Simulation summary

crystal; symmetry; case; theory; remark; result; lab value
Ti3MoSi3Ge; Pm; -; DFT-PBE; doubtful: it includes the strain energy of another functional's geometry; formation energy -0.4 eV/atom; -
IrNiSi4; R-3m; -; DFT-PBE; -; density of states within about 0.4 eV of the Fermi level 0.247 states/eV per atom; -
GaAlP2; P-4m2; [100] axis strained uniaxially by +1.5%; DFT-PBEsol; -; "lattice constant c 5.413 Å; density 3.223 g/cm³; mean distance to the nearest neighbour 2.363 Å; shortest distance from P to its first shell of neighbours 2.362 Å; longest distance from P to its first shell of neighbours 2.374 Å; mean transverse strain -0.367 %"; -
HgS (mercury(II) sulfide); P6_3mc; relaxed from P63mc polymorph 1; r2SCAN+D3(BJ); -; formation energy -0.2 eV/atom; HgS (P3121): formation enthalpy = -58.2 kJ/mol (298 K, red form)
Ca2Mn2N; P4/mmm; -0.5% biaxial strain in the (001) plane; CHGNet 0.3.0 (machine-learned potential); -; volume 19 Å³/atom; -
Zr2Fe3Ga; P6_3/mmc; +2.4% (10-10) biaxial strain; DFT (LDA); -; net magnetic moment 0.6 μB/atom; -
Hf6FeGa2; P-62m; -; DFT (LDA); -; density of states within about 0.2 eV of the Fermi level 1.063 states/eV per atom; -
Ba2ZrTiO6; Pmm2; on the lattice of Pb2ZrTiO6; DFT-HSE06; -; calculated band gap 3.7 eV; unstrained Ba2ZrTiO6 (alloy, Pm-3m): band gap = 3.3 eV (diffuse reflectance)
Nb3RuCN2; I4mm; at 6 GPa; DFT-PBE; -; density of states within about 0.2 eV of the Fermi level 0.572 states/eV per atom; -
Cu2CdTiSe4; I-42m; -; SevenNet-l3i5 (machine-learned potential); -; formation energy -0.6 eV/atom; -
BaPd2Sb2; P4/mmm; -1% (001) biaxial strain; DFT-PBEsol; -; "density of states within about 0.2 eV of the Fermi level 0.446 states/eV per atom; energy relative to the unstrained cell 2.025 meV/atom; mean in-plane stress, positive in tension -1.218 GPa"; -
YInO3 (yttrium indate); R32; -; B3LYP; -; calculated band gap 4.4 eV; YInO3 (P63cm): band gap = 3.8 eV (powder, diffuse reflectance edge)